When monoclinic Cu₂GaInO₄ (space group P2/m) is calculated with HSE06+D3(BJ), the calculated energy band gap is 2.00 eV. When tetragonal thorium diantimonide (space group P4/nmm) is calculated with PBEsol, the V/N is 28.6 Å3/atom. Experiment gives it a volume of 28.97 Å³/atom (diffraction). We ran PBE on cubic C₂CdMgSc₆ (space group Fm-3m) (+3% biaxial strain in the (001) plane) and found that its V/N is 20.0 Å3/atom. We ran PBE on tetragonal O₅SbTa (space group I4mm) (at 4.5 GPa) and found that its V/N is 18.1 Å3/atom.